Simulation summary

wurtzite GaP in P63mc, Cd substituting for Ga, 5.56% Cd
functional: DFT-PBEsol
calculated largest energy gap near the Fermi level: 1.219 eV
calculated occupied-unoccupied gap: 0.000 eV
measured: GaP (P63mc): band gap 2.19 eV (nanostructure, film, 10 K, photoluminescence excitation)

In$_3$GaSe$_2$S$_2$ in P3m1, #156, Al at the Ga position (AlGa), 1-in-4 doping, with -3% equibiaxial strain parallel to (0001)
functional: PBE+D3(BJ)
lattice parameter a: 3.770 angstrom
c-axis lattice parameter: 16.61 angstrom
avg. dopant–NN distance (4 neighbors): 2.491 angstrom
lattice volume change on a per-atom basis: 0.052 %

C (carbon) in Fd-3m, #227
functional: DFT-PBE
average volume per atom: 6 A^3/atom
measured: volume 5.67 Å³/atom (293 K, diffraction)

Fe$_2$Si (diiron silicide) in I4/mmm, #139, (001) face, d$_{slab}$ = 17.6 Å
functional: WC
density of states N(E) averaged over approximately E$_F$ ± 0.2 eV: 0.901 states/eV per atom
spin polarization near E$_F$: -7.62 %
maximum site-projected spin moment: 2.119 Bohr magnetons

Ga$_4$AlAs$_5$ in R3m, #160, neutral As vacancy defect (VAs) (site 2 of 5), 30-atom host supercell, chemical potentials taken from the elemental phases
functional: vdW-DF2
remark: doubtful: it includes the strain energy of another functional's geometry
energy of formation: 2.0 eV

KNaSe in F-43m, #216, P at the Se position (PSe), sublattice concentration 1/8
functional: revPBE+D3(BJ)
remark: doubtful: it includes the strain energy of another functional's geometry
substitution energy: 3.4 eV

Cd3ZnTeSe3 in R3m
functional: DFT-PBEsol
E$_{form}$: -0.5 eV per atom

Fe$_4$Pt$_5$Ni$_7$ in Cmm2, #35
functional: DFT-PBEsol
E$_{form}$: -0.1 eV per atom

V$_2$AlO$_4$ in I4$_1$/amd, #141, neutral vanadium vacancy defect (Va$_{\mathrm{V}}$), 28 atoms per supercell
functional: hybrid DFT (HSE06)
total spin magnetic moment of the cell: 1 Bohr magnetons
maximum site-projected spin moment: 1.933 Bohr magnetons

Ti$_2$HfCN$_2$ in P3m1, #156, neutral Hf vacancy defect (VHf), 24 atoms per supercell
functional: SCAN
density of states N(E) averaged over approximately E$_F$ ± 0.4 eV: 0.245 states/eV per atom

W3MoSe6Te2 in P-6m2, neutral W-on-Se antisite (site 1 of 3), 36-atom cell
functional: DFT-PBE
remark: doubtful: the moment doesn't fit the electron count, so bands are partly filled on this k-mesh
total spin magnetic moment of the cell: 0.879 Bohr magnetons
maximum site-projected spin moment: 0.607 Bohr magnetons

ScSbGa$_2$YN$_5$ in Imm2, #44
functional: r2SCAN+SOC
remark: doubtful: it includes the strain energy of another functional's geometry
mixing energy relative to Sc$_2$Ga$_2$YN$_5$ and Sb$_2$Ga$_2$YN$_5$ in the I-4m2 structure: 7.540 meV per atom

HfSTe in P3m1, #156
functional: DFT (LDA)
density of states N(E) averaged over approximately E$_F$ ± 0.2 eV: 0.244 states/eV per atom
mean Fermi speed: 4.006 10⁵ m/s

ScTe (scandium monotelluride) in P6$_3$/mmc, #194
functional: DFT (r2SCAN)
density of states N(E) averaged over approximately E$_F$ ± 0.4 eV: 0.617 states/eV per atom

Na$_8$Se$_3$S in Pm-3m, #221
functional: DFT-PBEsol
E$_{form}$: -1.0 eV per atom

B$_2$S$_2$Te in I4$_1$md, #109, Sb at the S position (SbS), sublattice concentration 1/12
functional: DFT (LDA)
remark: doubtful
total spin magnetic moment of the cell: 0.138 Bohr magnetons
maximum site-projected spin moment: 0.035 Bohr magnetons

Pt$_4$Ni$_4$Ge$_3$Si$_5$ in Pm, #6, Fe at the Ni position (FeNi) (next to 4 Pt and 6 Si), sublattice concentration 1/8
functional: MACE-MPA-0 (machine-learned potential)
substitution energy: 0.1 eV

rhombohedral chromic bromide, free-standing 2D crystal, 2L
functional: SCAN
ionization energy: 7.1 eV

ZnSiO3 in Cm, neutral Si-on-Zn antisite (site 2 of 2), 30-atom cell, from the pure elements
functional: revPBE+D3
remark: doubtful: it includes the strain energy of another functional's geometry
energy of formation: -0.4 eV

SnS2 in I-42d, (110) surface, 8.7 Å film
functional: HSE06@PBE
E$_{vac}$ − E$_{CBM}$: 4.7 eV
measured: SnS2 (P-3m1): electron affinity 4.16 eV (single crystal, 300 K, slight surface contamination, possible band bending, XPS and IPES)

MnRhAs in P-62m, #189
functional: DFT-PBEsol
density of states N(E) averaged over approximately E$_F$ ± 0.4 eV: 0.522 states/eV per atom
spin polarization near E$_F$: -53.29 %
maximum site-projected spin moment: 3.247 Bohr magnetons
measured: ordered moment 3.55 μB (hexagonal Fe2P-type, for Mn, 6 K, neutron diffraction)

Na$_6$S$_5$O in P31m, #157, neutral Na vacancy defect (VNa) (11-fold site), 36-atom host supercell, chemical potentials taken from the elemental phases
functional: DFT (r2SCAN)
energy of formation: 2.4 eV

β-zirconium chloronitride
functional: PBE+D3(BJ)
calculated largest energy gap near the Fermi level: 1.765 eV
calculated occupied-unoccupied gap: 1.765 eV
measured: band gap 2.5 eV

MgGeO$_3$ (magnesium metagermanate) in C2/m, #12
functional: DFT-PBEsol
lattice parameter a: 12.63 angstrom
cell length b: 3.037 angstrom
c-axis lattice parameter: 5.796 angstrom
∠(a, c) of the conventional cell: 101.9 °

ReSTe in F-43m, #216
functional: DFT (LDA)
remark: doubtful: the gap is so narrow that the bands may be crossed or inverted
calculated band-gap energy: 0.0 eV

chalcopyrite beryllium silicon nitride, (110) face, d$_{slab}$ = 7.2 Å
functional: RPBE
remark: doubtful: it includes the strain energy of another functional's geometry
surface energy σ: 2.2 J m⁻²

Mo$_3$S$_4$SeTe in Cm, #8, free-standing 2D crystal, 1-layer-thick film
functional: DFT-PBEsol
remark: doubtful
E$_{vac}$ − E$_{CBM}$: 3.9 eV

CuAl$_5$ in P2/m, #10, (001) face, d$_{slab}$ = 20.0 Å
functional: PET-MAD-S 1.6 (machine-learned potential)
surface energy σ: 1.0 J m⁻²

Ge$_2$STe in P2$_1$/m, #11
functional: rVV10
average volume per atom: 26 A^3/atom

Zr3VC4 in Pm-3m, Ta substituting for V, 1 in 4
functional: PET-MAD-S 1.6 (machine-learned potential)
substitution energy: -1.5 eV

Ni$_3$Te$_2$ in P2$_1$/m, #11, (010) face, d$_{slab}$ = 7.5 Å
functional: DFT (r2SCAN)
vacuum work function: 4.7 eV

CsCl-type cobalt monoaluminide, (110) face, d$_{slab}$ = 10.1 Å
functional: DFT (r2SCAN)
density of states N(E) averaged over approximately E$_F$ ± 0.2 eV: 0.548 states/eV per atom